Computed values

Calculations on In2Ga2Al2SbAs5 (space group P1) with hybrid DFT (HSE06) yield a heat of formation of -0.43 eV/atom.
Calculations on MoFe2Ni (space group P4/mmm) (external pressure of 2.5 GPa) with DFT (PBEsol) yield a density of states within about 0.2 eV of the Fermi energy of 0.897 states/eV per atom, an avg. Fermi velocity v_F of 2.608 10⁵ m/s, a degree of spin polarisation around E_F of -27.31 % and a maximum local spin moment of 1.034 Bohr magnetons.
With DFT (PBEsol), we obtain for Ba2IrZnO6 (space group Fm-3m) (remark: not the ground state) a lowest zone-center optical phonon frequency (negative if imaginary) of 101.6 1/cm.
Calculations on P2S3 (space group P21/c) with PET-OMAD-S+D3(BJ) (machine-learned potential) (remark: doubtful: it relaxed to a cell whose proportions differ from the given one's by over 8%) yield an atomic volume of 19.1 Å³/atom.
With DFT (LDA), we obtain for PoGa2S4 (space group I4/m) a bulk modulus B of 26 GPa.
With DFT (r2SCAN), we obtain for SrLaPd2Sb2 (space group P-3m1) a cell parameter a of 4.574 Å, a lattice parameter c of 8.779 Å, a calculated density of 7.130 g cm⁻³ and a nearest-neighbor distance averaged over all atoms of 2.902 Å.
With hybrid DFT (HSE06), we obtain for ordered PbSe0.5Te0.5 (space group R3m) a calculated E_g^dir of 1.635 eV. Measurements on PbSe0.5Te0.5 (alloy, Fm-3m) find a band gap of 0.3 eV (300 K, optical gap).
With DFT (r2SCAN), we obtain for Li2Ga (space group Cmcm) (uniaxial [010] strain of +2%, laterally clamped) a density of states within about 0.2 eV of the Fermi energy of 0.218 states/eV per atom, a strain energy E_s of 1.172 meV atom⁻¹ and a uniaxial stress (tension positive) of 1.092 GPa.
With DFT (PBEsol), we obtain for Sc3Co2Ga (space group P4/mmm) a density of states within about 0.2 eV of the Fermi energy of 0.510 states/eV per atom, a degree of spin polarisation around E_F of 27.23 %, a Voigt–Reuss–Hill shear modulus of 52.33 GPa, an E_Hill of 135.0 GPa, an elastic modulus C11 of 177.3 GPa and an elastic modulus C12 of 74.79 GPa.
With LDA (VWN), we obtain for TiIr5P (space group P4/mmm) (constrained to the TiPt5P lattice) a density of states within about 0.2 eV of the Fermi energy of 0.593 states/eV per atom.
Calculations on RhNiZn2 (space group P4/mmm) with DFT (r2SCAN) yield a cell parameter a of 4.076 Å, a lattice parameter c of 3.013 Å, a calculated density of 9.700 g cm⁻³ and a nearest-neighbor distance averaged over all atoms of 2.534 Å.
With DSH, we obtain for Al4GeO8 (space group C2/m) a calculated energy gap of 8.01 eV.